DFT results

At the r2SCAN level, ordered W$_{0.5}$Mo$_{0.5}$O$_{3}$ (P2$_{1}$) (-3% biaxial strain in the (001) plane, other dimensions held) (remark: doubtful) shows a directional harmonic mean hole mass ⟨1/m$_{h}$*⟩⁻¹ of 1.646 mₑ.
According to AM05, a nanosheet of ZnCl$_{2}$ has an in-plane ⟨Y$_{2D}$⟩ of 35.25 N/m.
According to PBE, CuMnSb (I-4m2) (-1% uniaxial strain along [110]) has a lattice constant a of 4.307 Å, a lattice constant c of 6.083 Å, a ρ$_{calc}$ of 7.073 g/cm3, an average distance from each atom to its closest neighbor of 2.636 Å, a shortest Sb–neighbor distance in the first coordination shell of 2.636 Å and a maximum first-shell bond length around antimony of 2.636 Å.
According to PBEsol, ordered CuIn$_{0.25}$Ga$_{0.75}$O$_{2}$ (P-3m1) (+1% biaxial strain in the (10-10) plane) has a lattice constant c of 23.24 Å, a ρ$_{calc}$ of 6.248 g/cm3, an average distance from each atom to its closest neighbor of 1.901 Å, a shortest O–neighbor distance in the first coordination shell of 1.850 Å, a maximum first-shell bond length around oxygen of 2.034 Å and an out-of-plane strain normal to (10-10) of -0.906 %.
At the r2SCANh level, I-AuBr (I4$_{1}$/amd) (+3% biaxial strain in the (001) plane) shows a computed energy band gap of 2.71 eV.
At the WC level, GaCo$_{2}$LiO$_{4}$ (C2/m) (remark: doubtful) shows a DOS within ~0.2 eV of E$_{F}$ of 0.083 states/eV per atom.
At the PBEsol level, Sc4In3YN8 (Pm) (remark: doubtful) shows an average electron effective mass of 0.41 mₑ.
According to PET-MAD-S 1.6 (machine-learned potential), Ag$_{10}$LaBa (Pmmm) has a B$_{0}$ of 61 GPa.
At the MACE-MPA-0 (machine-learned potential) level, Ag2NiSn (F-43m) shows an isotropic shear modulus μ (Hill approximation) of 17.06 GPa, a polycrystalline Young's modulus (Hill) of 48.38 GPa, a C11 of 105.0 GPa, a C12 of 95.55 GPa, a C44 of 37.19 GPa and a Poisson's ratio (Voigt–Reuss–Hill average) of 0.418.
At the CHGNet 0.3.0 (machine-learned potential) level, KF (Fm-3m) shows an atomic volume of 20.5 Å³/atom. As measured, it has a volume of 19.11 Å³/atom (diffraction).
According to PBE, AgNbZrLi (Pmm2) has a DOS within ~0.2 eV of E$_{F}$ of 0.954 states/eV per atom.
According to PBEsol, Ca3PF3 (Pm-3m) has a lowest ω$_{opt}$(Γ) (< 0 if imaginary) of -152.5 cm^-1, a one-third of the trace of the high-frequency dielectric tensor of 3.637, a directionally averaged long-wavelength refractive index of 1.907 and an optical anisotropy Δn (n$_{e}$ − n$_{o}$) of 0.000.
At the PBEsol level, ReO3-type WO$_{3}$ (remark: without LO-TO splitting) shows a maximum zone-center phonon frequency (no LO-TO splitting) of 573 cm^-1.
At the LDA level, CuBr$_{2}$ (C2/m) (+0.8% biaxial strain in the (001) plane) shows a DOS within ~0.2 eV of E$_{F}$ of 0.679 states/eV per atom and a ⟨v$_{F}$⟩ of 3.448 10⁵ m/s.
At the PBEsol level, V$_{2}$HfO$_{7}$ (Pa-3) (+2.4% biaxial strain in the (111) plane) shows a computed E$_{g}$ (direct) of 2.528 eV.
At the MACE-MPA-0 (machine-learned potential) level, Ni$_{2}$FeMo (Pmmm) (+3% biaxial strain in the (001) plane) shows an atomic volume of 12.8 Å³/atom.